DFT results

[SevenNet-0 (machine-learned potential)] SnSi3Ge4 (I-42m), +2.4% shear strain between [001] and [110]: elastic strain energy = 1.118 meV per atom, τ = 0.638 GPa
[PBEsol] Ga2AsBi (R3m): electronic density of states near the Fermi level (within about 0.2 eV) = 0.138 states/eV per atom
[LDA] cubic GaN: volume = 11.1 A^3/atom; vs observed: GaN (P63mc): volume = 11.52 Å³/atom (diffraction)
[SevenNet-0 (machine-learned potential)] NaTiSSe (Pmm2): lowest zone-centre optic mode frequency (negative when imaginary) = 64.99 cm⁻¹
[MACE-MPA-0 (machine-learned potential)] BaSrRu2O6 (Amm2): lowest zone-centre optic mode frequency (negative when imaginary) = 79.96 cm⁻¹
[HSE06@PBE] cubic CsPbF3 (Pm-3m): calculated E_g^dir = 3.966 eV
[PBE+D3(BJ)] W4S3Se5 (P3m1), +2% biaxial strain in the (0001) plane: volume = 19.5 A^3/atom
[PBEsol] In3AlN2Sb2 (Pmm2), -0.8% uniaxial strain along [010]: volume = 21.9 A^3/atom
[PBEsol] TiVMoN3 (P3m1), at 2 GPa: volume = 9.1 A^3/atom
[SevenNet-0+D3(BJ) (machine-learned potential)] Hf3ZrSe8 (P-42m): lowest zone-centre optic mode frequency (negative when imaginary) = 20.04 cm⁻¹
[RPBE] Li2NbOsSe6 (R3) (remark: doubtful: it includes the strain energy of another functional's geometry): formation energy per atom = -0.37 eV/atom
[SevenNet-l3i5 (machine-learned potential)] Ta2NbVO10 (Pm) (remark: without LO-TO splitting): top zone-centre optical mode = 924 cm⁻¹